## Y2Fe14Co3 [#166]
r2SCAN results
formation energy: -0.06 eV per atom

## Mg2Cd3S5 [#36]
r2SCAN+rVV10 results
formation energy: -1.13 eV per atom

## Mo2NiB2 [#127], (201) facet, no spin
r2SCAN results
surface energy σ: 2.90 J m⁻²

## GdCo2Ga2 [#139]
r2SCAN results
volumetric mass density: 8.46 g/cm3
energy above the convex hull of competing phases: 122 meV/atom
atomisation energy per atom: 4.15 eV per atom
N(EF): 0.51 per eV per atom

## Mo3Te5 [#166]
r2SCAN+rVV10 results
cell volume per atom: 25.5 Å^3/atom

## NiInGe [#62]
r2SCAN results
formation energy: -0.12 eV per atom

## K2CuBi [#63]
r2SCAN results
magnetic moment per atom: 0.00 μ_B/atom

## AgAsSe3 [I4/mmm]
r2SCAN+rVV10 results
formation energy: 0.02 eV per atom

## NiRuSbO6 [#65]
r2SCAN+U results
formation energy: -1.39 eV per atom

## Ni2Fe3GaO8 [#160]
r2SCAN+U results
bulk modulus B0: 191 GPa

## BaCl2F7 [#1]
r2SCAN results
shear modulus: 8 GPa
Young's modulus E: 23 GPa

## AgScIr2O6 [#2]
r2SCAN results
formation energy: -1.52 eV per atom

## MgCd2FeSn2O8 [#5]
PBEsol+DMFT at 600 K, paramagnetic results
paramagnetic bandgap Eg calculated with DMFT: 0.5 eV

## CrTiF8 [#2]
r2SCAN+U+rVV10 results
cell volume per atom: 12.1 Å^3/atom

## Ga2Te [#164]
r2SCAN+rVV10 results
cell volume per atom: 27.6 Å^3/atom

## WCr2Be4B4 [I4/mmm]
r2SCAN results
computed energy gap: 0.00 eV

## KInSe2 [#15]
r2SCAN+rVV10 results
cell volume per atom: 31.3 Å^3/atom
observed: volume = 31.17 Å³/atom (diffraction)

## K2CoN [#140]
r2SCAN results
cell volume per atom: 27.4 Å^3/atom

## Zn2PdIrS5 [P21]
r2SCAN+rVV10 results
volumetric mass density: 6.05 g/cm3
energy above the convex hull of competing phases: 92 meV/atom
atomisation energy per atom: 4.04 eV per atom

## As4Te4ICl3 [#160]
r2SCAN+rVV10 results
shear modulus: 15 GPa
Young's modulus E: 37 GPa

## Mn4Ir3Ge [#47]
r2SCAN results
shear modulus: 86 GPa
Young's modulus E: 221 GPa

## CsAs2Cl7 [Pnma]
HSE06 results
computed Eg^dir: 3.98 eV
computed band gap with SOC: 3.96 eV

## LaFeSnO5 [#55]
r2SCAN+U+rVV10 results
volumetric mass density: 6.24 g/cm3
energy above the convex hull of competing phases: 55 meV/atom

## GeSi3 [#12]
r2SCAN results
cell volume per atom: 20.8 Å^3/atom